PET-OMAD-S (machine-learned potential) gives CdAlSbS [R3m] a volume of 26.8 Å³/atom.
SevenNet-l3i5 (machine-learned potential) predicts that Al2In3P4Sb [R3m] has a G_VRH of 28.02 GPa, a Hill-averaged Young's modulus of 72.41 GPa, an elastic modulus C11 of 98.28 GPa, an elastic modulus C12 of 35.81 GPa, an elastic modulus C13 of 34.48 GPa and an elastic modulus C33 of 117.0 GPa.
Experiment gives unstrained ZnSnAs2 (I-42d) a band gap of 0.7 eV (polycrystal, thermal gap from Arrhenius slope of high-temperature conductivity). GW (G0W0 from HSE06) gives chalcopyrite ZnSnAs2 [I-42d] (uniaxial [001] strain of -0.8%) a calculated energy band gap of 0.76 eV.
PET-OMAD-S (machine-learned potential) gives A15 Ta3Au [Pm-3n] a bulk modulus K of 195 GPa.
BLYP predicts that K2Li4BiSb [Pmm2] has a volume of 30.4 Å³/atom.
GW (G0W0 from r²SCAN) gives HfTi4S10 [C2/m] a calculated energy band gap of 1.00 eV.
SevenNet-l3i5 (machine-learned potential) gives Mg3O2Se [Cc] a volume of 15.9 Å³/atom.
HSE06 hybrid DFT gives Sr2TiAlO6 [Fm-3m] (remark: doubtful: it includes the strain energy of another functional's geometry) an enthalpy of formation of -2.91 eV/atom.
r2SCAN meta-GGA gives FeNi2ZnN [P4/mmm] a minimum optical phonon frequency ω_min at the Γ point (imaginary modes negative) of 140.8 cm^-1.
r2SCAN meta-GGA predicts that Ga3NP2 [Imm2] has a volume of 16.9 Å³/atom.
GGA-PBEsol predicts that CdHgS2 [C2] (-1.2% biaxial strain in the (010) plane) has a minimum optical phonon frequency ω_min at the Γ point (imaginary modes negative) of 32.28 cm^-1.
PET-OMAD-S (machine-learned potential) predicts that Cu2ZnSnS4 [I-4] (ε_biax = +3.6% in the (001) plane) has a minimum optical phonon frequency ω_min at the Γ point (imaginary modes negative) of 73.54 cm^-1.
When unstrained Zr3N4 (phase not stated) is measured, the band gap is 2.2 eV (approximate value). DFT-LDA predicts that Zr3N4 [R-3m] (+1.6% biaxial strain in the (0001) plane, other dimensions held) has a calculated energy band gap of 0.91 eV.
GGA-PBEsol gives Sc2AuAl3 [Pmm2] a calculated energy band gap of 0.00 eV.
DFT-LDA predicts that wurtzite GaP (ε_biax = -0.75% in the (10-10) plane) has an energy difference ΔE with respect to the unstrained lattice of 1.389 meV/atom and an average in-plane stress (tensile positive) of -1.512 GPa.
PBEsol+DMFT gives Pd2AgZn [P-1] a largest screened d-shell local moment in the paramagnetic phase of 0.008 μ_B, a largest equal-time local magnetic moment of any d shell of 0.560 μ_B and a quasiparticle mass enhancement factor m*/mb of 1.018.
PET-OMat-S (machine-learned potential) predicts that LuTiAl6 [P-6m2] (remark: without LO-TO splitting) has a top zone-centre optical mode of 310 cm^-1.
PET-OMAD-S (machine-learned potential) gives TiSi3C4 [P3m1] a volume of 11.0 Å³/atom.
SevenNet-0+D3(BJ) (machine-learned potential) gives Sc4Al3InO12 [P-1] a Debye temperature from elastic constants of 682.7 K.
DFT-LDA predicts that In3Ga3Sb2P4 [Cm] has a volume of 24.9 Å³/atom.
GGA-PBEsol predicts that NbW [Cmm2] has a volume of 16.5 Å³/atom.
MS1 predicts that LiC [Immm] has a calculated energy band gap of 3.86 eV.
GGA-PBEsol predicts that Hf4SbAs3Bi4 [I4mm] has an enthalpy of formation of -0.21 eV/atom.
vdW-DF3-opt2 predicts that KBa2ReO6 [Fm-3m] has a minimum optical phonon frequency ω_min at the Γ point (imaginary modes negative) of -156.2 cm^-1.